Simulation summary

| crystal | space group | system | method | remark | result | expt. |
|---|---|---|---|---|---|---|
| MgScS2I | I-4m2 | - | r2SCANh | - | calculated Eg 3.08 eV | - |
| ZnS | P63/mmc | - | r2SCAN | - | atomic volume 16.4 Å³ per atom | ZnS (P63mc): volume = 19.81 Å³/atom (diffraction) |
| LiAuTe | Fddd, #70 | -3% uniaxial strain along [010] | PET-OMAD-S (machine-learned potential) | - | atomic volume 25.3 Å³ per atom | - |
| MoRuN2 | P3m1, #156 | at 10 GPa | optB88-vdW | - | density of states within about 0.2 eV of the Fermi energy 0.633 states/eV per atom | - |
| Co2FeCd | P4/mmm, #123 | - | PBE | - | atomic volume 13.3 Å³ per atom | - |
| titanite (calcium titanium silicate) | C2/c, #15 | +1.5% biaxial strain in the (100) plane | PBEsol | - | strain energy 4.978 meV/atom; mean biaxial stress (tension positive) 4.826 GPa | - |
| ordered MoSSe0.5Te0.5 | P3m1, #156 | - | rev-vdW-DF2 | - | lattice parameter a 3.291 Å; cell length c 12.95 Å; density ρ 6.324 g/cm3; mean distance to the closest neighbouring atom 2.493 Å | - |
| paraelectric LN | - | -4.5% biaxial strain in the (0001) plane, other dimensions held | PBEsol | - | mean distance to the closest neighbouring atom 1.837 Å; smallest first-neighbour distance of lithium 1.810 Å; maximum distance from Li to its first-shell neighbors 1.810 Å | - |
| magnesium metatitanate (MgTiO3) | P4mm, #99 | at 5 GPa | SCAN | - | harmonic average of the effective mass of holes over crystal directions 1.642 m_0 | - |
| Ti5VO10 | Amm2, #38 | +3% biaxial strain in the (001) plane, other dimensions held | PBEsol | doubtful | strain energy 24.96 meV/atom | - |
| Ag3Cu2NiSn2 | Amm2, #38 | - | r2SCAN | doubtful: it includes the strain energy of another functional's geometry | formation enthalpy 0.10 eV per atom | - |
| MgCdZn4O6 | Cm, #8 | - | MACE-MPA-0+D3(BJ) (machine-learned potential) | - | formation enthalpy -1.69 eV per atom | - |
| SrZn2Ge2 | I4/mmm, #139 | at 0.5 GPa | PBEsol | - | atomic volume 19.7 Å³ per atom | - |
| L12 NbRu3 | - | at 7.5 GPa | PBE | - | calculated Eg 0.00 eV | NbRu3 (phase not stated) at ambient pressure: band gap = 0 eV (a metal, no gap) |
| ordered Na0.5Li0.5MgF3 | Amm2, #38 | at 10 GPa | PET-OMat-S+D3(BJ) (machine-learned potential) | - | atomic volume 9.4 Å³ per atom | - |
| ScLuO3 | P3m1 | - | PBEsol | - | harmonic average of the effective mass of holes over crystal directions 0.774 m_0; Hill-averaged shear modulus GH 39.69 GPa; Hill Young's modulus EH 110.5 GPa; second-order elastic constant C11 288.2 GPa; second-order elastic constant C12 170.8 GPa | - |